| formula | symmetry | functional | remark | result | expt. |
|---|---|---|---|---|---|
| cubic Si3N4 | - | LAK | - | lattice constant a 7.737 Å | a = 7.8 Å (γ, powder, X-ray diffraction) |
| hexagonal Pd2Si | No. 189 | SCAN | - | lattice constant a 6.419 Å; lattice constant c 3.493 Å | a = 6.497 Å (Fe2P type (C22), Pd-rich limit) |
| orthorhombic K4Nb2S11 | No. 29 | HSEsol | - | lattice constant a 13.153 Å; lattice constant b 7.422 Å; lattice constant c 17.889 Å | a = 13.107, b = 7.471, c = 17.966 Å (293 K, diffraction, on the paper's own axes) |
| monoclinic KSi2P3 | No. 15 | DFT (PBEsol) | - | lattice constant a 10.105 Å; lattice constant b 10.103 Å; lattice constant c 21.049 Å; cell angle β 96.88 degrees | - |
| β-FeSO4 | - | DFT (PBEsol) | - | lattice constant a 8.685 Å; lattice constant b 6.706 Å; lattice constant c 4.812 Å | a = 8.704, b = 6.801, c = 4.787 Å (293 K, diffraction, on the paper's own axes) |
| hexagonal Ti5Si3 | - | BEEF-vdW | - | lattice constant a 7.459 Å; lattice constant c 5.115 Å | a = 7.465, c = 5.162 Å (Mn5Si3 type) |
| tetragonal LiBa4Ga5Se12 | No. 114 | DFT (PBE) | - | lattice constant a 13.859 Å; lattice constant c 6.583 Å | a = 13.591, c = 6.515 Å (93 K, diffraction) |
| Heusler Fe2MnSi | - | vdW-DF3-opt2 | - | lattice constant a 5.553 Å | a = 5.671 Å (experiment) |
| tetragonal Cu2ZnSnSe4 | No. 121 | r²SCAN0 | - | lattice constant a 5.669 Å; lattice constant c 11.457 Å | a = 5.681, c = 11.34 Å (stannite, 300 K) |
| monoclinic Na2B8O13 | No. 14 | optB88-vdW | - | lattice constant a 8.352 Å; lattice constant b 17.789 Å; lattice constant c 6.507 Å; cell angle β 97.95 degrees | - |
| Ca5(PO4)3F | P63/m | RPBE | - | lattice constant a 9.679 Å; lattice constant c 6.979 Å | a = 9.368, c = 6.887 Å (fluorapatite) |
| DyAs | Fm-3m | SCAN | - | lattice constant a 5.775 Å | a = 5.78 Å (NaCl type) |
| orthorhombic KIn(TeO3)2 | No. 62 | vdW-DF3-opt2 | - | lattice constant a 13.196 Å; lattice constant b 5.900 Å; lattice constant c 8.118 Å | a = 13.304, b = 5.834, c = 8.251 Å (298 K, diffraction, on the paper's own axes) |
| 1T-TiSe2 | P-3m1 | BLYP | it relaxed far from the starting structure | lattice constant a 3.647 Å; lattice constant c 11.201 Å | a = 3.537, c = 6 Å (C6 (CdI2 type), 298 K) |
| orthorhombic CaTa2O6 | - | DFT (LDA) | - | lattice constant a 10.984 Å; lattice constant b 7.425 Å; lattice constant c 5.262 Å | a = 11.068, b = 7.505, c = 5.378 Å (diffraction, on the paper's own axes) |
| karrooite (MgTi2O5) | - | r²SCAN+rVV10 | - | lattice constant a 3.724 Å; lattice constant b 9.704 Å; lattice constant c 9.985 Å | a = 3.745, b = 9.749, c = 9.991 Å (powder XRD, on the paper's own axes) |
| hcp Cd | - | PBE0 | - | lattice constant a 3.017 Å; lattice constant c 5.571 Å | a = 2.979, c = 5.617 Å (hcp, 298 K) |
| Rb2Cu2TiS4 | P42/mcm | DFT (PBE) | - | lattice constant a 5.640 Å; lattice constant c 13.439 Å | a = 5.605, c = 13.154 Å (153 K, X-ray diffraction) |
| fluorite CdF2 | Fm-3m | r²SCAN+rVV10 | - | lattice constant a 5.365 Å | a = 5.39 Å (cF12) |
| TlSe-type TlInTe2 | - | vdW-DF2 | - | lattice constant a 9.046 Å; lattice constant c 7.609 Å | a = 8.478, c = 7.186 Å (diffraction) |
| tetragonal Nb5Ge3 | - | DFT (PBE) | - | lattice constant a 10.221 Å; lattice constant c 5.165 Å | a = 10.14, c = 5.15 Å (W5Si3 type) |
| PrAlO3 | R-3c | vdW-DF3-opt2 | - | lattice constant a 5.360 Å; lattice constant c 12.984 Å | a = 5.334, c = 12.984 Å (neutron powder diffraction) |
| Tl2Te3 | Cc | hybrid DFT (HSE06) | - | lattice constant a 12.147 Å; lattice constant b 6.768 Å; lattice constant c 10.429 Å; cell angle β 121.57 degrees | - |
| orthorhombic ThSi | No. 62 | revTPSS | - | lattice constant a 7.936 Å; lattice constant b 4.085 Å; lattice constant c 5.858 Å | a = 7.88, b = 4.15, c = 5.89 Å (diffraction, on the paper's own axes) |